Computed values

Task: estimate the DFT-PBEsol result for BaCaMn4Bi4 in Pm, monoclinic (remark: not the ground state).
Answer: atomic volume 25.2 Å3/atom

Q: What does DFT-PBEsol give for Pt5Cu7 in C2/m, monoclinic?
A: The atomic volume is 13.0 Å3/atom.

Task: estimate the DFT-PBEsol result for Cd3Zn2Se2Te3 in Imm2, orthorhombic.
Answer: atomic volume 29.1 Å3/atom

Task: estimate the DFT-PBEsol result for Ir2As2TeSe in P21.
Answer: atomic volume 18.6 Å3/atom

Q: What does PBEsol+D3(BJ) give for RbK3Sn2I12 in P1?
A: The atomic volume is 37.1 Å3/atom.

Q: What does r2SCAN+D3(BJ) give for NbSnTeS2Se in Cm, monoclinic?
A: The atomic volume is 25.9 Å3/atom.

Task: estimate the r2SCAN-L result for V3Te in Pm-3n, cubic.
Answer: atomic volume 14.7 Å3/atom

Q: What does DFT (r2SCAN) give for Nb4W5 in I4/mmm, tetragonal?
A: The atomic volume is 16.7 Å3/atom.

Task: estimate the DFT (r2SCAN) result for In4GaAs3Sb2 in R3m, rhombohedral.
Answer: atomic volume 30.0 Å3/atom

Q: What does rev-vdW-DF2 give for Tl2SnF2Cl4 in C2/m?
A: The atomic volume is 24.8 Å3/atom.

Task: estimate the MACE-MPA-0 (machine-learned potential) result for Sc2MnC2 in C2/m.
Answer: atomic volume 13.2 Å3/atom

When FeN (F-43m) is measured, the volume is 9.99 Å³/atom (diffraction).
Q: What does DFT (r2SCAN) give for zinc-blende FeN in F-43m, cubic?
A: The atomic volume is 9.3 Å3/atom.